Simulation summary

Formula, Symmetry, measured, Functional, Result
LaBiSb, Cmce, -, r2SCAN+rVV10, unscreened free-electron (Drude) plasma energy 3.85 eV; smallest principal Drude plasma energy ħω_p 0.98 eV; lowest-energy plasmon 13.93 eV; solar absorptance of an opaque sample 45 %; light transmittance τ_v of a 10 nm layer 35 %; width of the photon-energy range with hyperbolic dispersion 1.09 eV
intermetallic Zr₃PdGa₃, #12, -, r2SCAN meta-GGA, unscreened free-electron (Drude) plasma energy 2.75 eV; smallest principal Drude plasma energy ħω_p 2.38 eV; lowest-energy plasmon 15.68 eV; LSPR quality factor −ε′/ε″ (λ = 633 nm) 0.00; solar absorptance of an opaque sample 46 %; light transmittance τ_v of a 10 nm layer 31 %
SrFeAl9, P63/mmc, -, r2SCAN meta-GGA, unscreened free-electron (Drude) plasma energy 3.94 eV; smallest principal Drude plasma energy ħω_p 3.84 eV; lowest-energy plasmon 14.83 eV; LSPR quality factor −ε′/ε″ (λ = 633 nm) 0.14; solar absorptance of an opaque sample 36 %; light transmittance τ_v of a 10 nm layer 14 %
ordered CaGe₀.₅Si₀.₅, #38, -, r2SCAN meta-GGA, unscreened free-electron (Drude) plasma energy 2.74 eV; smallest principal Drude plasma energy ħω_p 1.97 eV; lowest-energy plasmon 13.10 eV; solar absorptance of an opaque sample 63 %; light transmittance τ_v of a 10 nm layer 32 %; width of the photon-energy range with hyperbolic dispersion 0.03 eV
As₃Ca₇N₂, #65, -, r2SCAN+rVV10, unscreened free-electron (Drude) plasma energy 1.99 eV; smallest principal Drude plasma energy ħω_p 1.62 eV; lowest-energy plasmon 6.33 eV; solar absorptance of an opaque sample 75 %; light transmittance τ_v of a 10 nm layer 78 %; width of the photon-energy range with hyperbolic dispersion 0.05 eV
LiLaBi, P63/mmc, -, r2SCAN+rVV10, unscreened free-electron (Drude) plasma energy 2.62 eV; smallest principal Drude plasma energy ħω_p 2.22 eV; lowest-energy plasmon 12.79 eV; solar absorptance of an opaque sample 58 %; light transmittance τ_v of a 10 nm layer 31 %; width of the photon-energy range with hyperbolic dispersion 0.00 eV
As₃Ge₃Ti₁₀, #189, -, r2SCAN meta-GGA, unscreened free-electron (Drude) plasma energy 2.45 eV; smallest principal Drude plasma energy ħω_p 1.73 eV; lowest-energy plasmon 19.17 eV; solar absorptance of an opaque sample 46 %; light transmittance τ_v of a 10 nm layer 26 %; width of the photon-energy range with hyperbolic dispersion 0.00 eV
Ge₂Ir₃SiTi₃, #189, -, r2SCAN meta-GGA, unscreened free-electron (Drude) plasma energy 2.43 eV; smallest principal Drude plasma energy ħω_p 1.75 eV; lowest-energy plasmon 21.54 eV; solar absorptance of an opaque sample 48 %; light transmittance τ_v of a 10 nm layer 20 %; width of the photon-energy range with hyperbolic dispersion 0.00 eV
CaNi₂As₂ (calcium nickel arsenide), #164, "CaNi2As2 (I4/mmm): plasma energy 4.34 eV (single crystal, in the basal plane, 300 K, ab-plane reflectance)", r2SCAN meta-GGA, unscreened free-electron (Drude) plasma energy 4.78 eV; smallest principal Drude plasma energy ħω_p 3.45 eV; lowest-energy plasmon 16.40 eV; LSPR quality factor −ε′/ε″ (λ = 633 nm) 0.65; solar absorptance of an opaque sample 44 %; light transmittance τ_v of a 10 nm layer 50 %
Ti3AuCN, P-3m1, -, r2SCAN meta-GGA, unscreened free-electron (Drude) plasma energy 2.13 eV; smallest principal Drude plasma energy ħω_p 1.74 eV; lowest-energy plasmon 12.15 eV; LSPR quality factor −ε′/ε″ (λ = 633 nm) 0.10; solar absorptance of an opaque sample 40 %; light transmittance τ_v of a 10 nm layer 25 %
intermetallic In₄Sn₅, #12, -, r2SCAN meta-GGA, unscreened free-electron (Drude) plasma energy 7.80 eV; smallest principal Drude plasma energy ħω_p 5.47 eV; lowest-energy plasmon 12.45 eV; LSPR quality factor −ε′/ε″ (λ = 633 nm) 1.1; solar absorptance of an opaque sample 16 %; light transmittance τ_v of a 10 nm layer 10 %
intermetallic Ta₂PtAl, #99, -, r2SCAN meta-GGA, unscreened free-electron (Drude) plasma energy 4.02 eV; smallest principal Drude plasma energy ħω_p 3.93 eV; lowest-energy plasmon 21.54 eV; solar absorptance of an opaque sample 41 %; light transmittance τ_v of a 10 nm layer 17 %; width of the photon-energy range with hyperbolic dispersion 0.00 eV
YCu8Ag3, R3m, -, r2SCAN meta-GGA, unscreened free-electron (Drude) plasma energy 3.90 eV; smallest principal Drude plasma energy ħω_p 3.73 eV; LSPR quality factor −ε′/ε″ (λ = 633 nm) 0.75; solar absorptance of an opaque sample 30 %; light transmittance τ_v of a 10 nm layer 31 %; width of the photon-energy range with hyperbolic dispersion 0.00 eV
InSn₄Te₅ (indium tin telluride), #166, -, r2SCAN+rVV10, unscreened free-electron (Drude) plasma energy 3.18 eV; smallest principal Drude plasma energy ħω_p 3.01 eV; lowest-energy plasmon 14.60 eV; LSPR quality factor −ε′/ε″ (λ = 633 nm) 0.31; solar absorptance of an opaque sample 35 %; light transmittance τ_v of a 10 nm layer 12 %
ω-Al₇Cu₂Fe, -, -, r2SCAN meta-GGA, unscreened free-electron (Drude) plasma energy 3.17 eV; smallest principal Drude plasma energy ħω_p 2.77 eV; lowest-energy plasmon 17.31 eV; solar absorptance of an opaque sample 39 %; light transmittance τ_v of a 10 nm layer 12 %; width of the photon-energy range with hyperbolic dispersion 0.00 eV
intermetallic Fe₂MnSn, #107, -, r2SCAN meta-GGA, unscreened free-electron (Drude) plasma energy 1.71 eV; smallest principal Drude plasma energy ħω_p 1.60 eV; lowest-energy plasmon 16.26 eV; solar absorptance of an opaque sample 44 %; light transmittance τ_v of a 10 nm layer 21 %; width of the photon-energy range with hyperbolic dispersion 0.00 eV